Calculated properties

| crystal | symmetry | case | functional | remark | result | expt. |
|---|---|---|---|---|---|---|
| MoTlOF2 | P4/mmm, No. 123 | Pmmm site ordering | DFT-PBEsol | - | mean density of states in a window of roughly ±0.4 eV centred on E_F 0.591 states/eV per atom; energy relative to the P4/mmm ordering 0.004 meV per atom | - |
| MnNiSb2 | P-3m1, No. 164 | - | SCAN | not the ground state | total magnetic moment per atom 1.04 Bohr magnetons per atom | - |
| MoAg4 | I4/m, No. 87 | - | MACE-MPA-0 (machine-learned potential) | without LO-TO splitting | highest Γ-point phonon frequency 152 cm^-1 | - |
| cubic cesium lead chloride | Pm-3m, No. 221 | - | DFT (r2SCAN) | - | volume 36.5 Å³/atom | volume 35.22 Å³/atom (diffraction) |
| Pt2B | P63/mmc, No. 194 | - | MACE-MPA-0 (machine-learned potential) | - | formation energy from the elements -0.20 eV/atom | - |
| MgV3N | Pm-3m, No. 221 | at the lattice parameters of MgTi3N | MS0 | - | total magnetic moment per atom 0.88 Bohr magnetons per atom | - |
| ordered Mg0.5Cd0.5TlF3 | P4/mmm, No. 123 | 3 GPa | DFT (r2SCAN) | - | volume 14.9 Å³/atom | - |
| BaCaAsH | P63mc | - | DFT (r2SCAN) | - | CBM effective mass 1.10 mₑ | - |
| YCoOsGe2 | I-4m2, No. 119 | - | MACE-MPA-0 (machine-learned potential) | - | formation energy from the elements -0.50 eV/atom | - |
| Mn8Co10NiPd | I4/mmm, No. 139 | -1.2% (001) biaxial strain | DFT-PBEsol | - | cell parameter a 3.905 Å; cell length c 29.00 Å; density 8.968 g/cm³; average nearest-neighbor distance 2.408 Å; min. Ni–1NN distance 2.544 Å; first-shell Ni bond distance (max.) 2.957 Å | - |
| Zr6VCrMn8 | I4/mmm, No. 139 | - | DFT-PBEsol | doubtful | formation energy from the elements -0.02 eV/atom | - |
| GePtO4 | I41md | - | DFT (r2SCAN) | - | formation energy from the elements -1.25 eV/atom | - |
| Y2ScAlO6 | R-3, No. 148 | - | DFT-PBEsol | - | formation energy from the elements -3.51 eV/atom | - |
| ZnSiSbP | I212121, No. 24 | at the lattice parameters of ZnSiSbAs | AM05 | - | calculated direct gap E_g,dir 0.376 eV | - |
| MgGa2SiO6 | P-6m2, No. 187 | - | DFT-PBEsol | - | calculated VBM–CBM gap 1.00 eV | - |
| RhSn | Pnma, No. 62 | - | DFT (r2SCAN) | - | first-shell Rh bond distance (max.) 2.946 Å | - |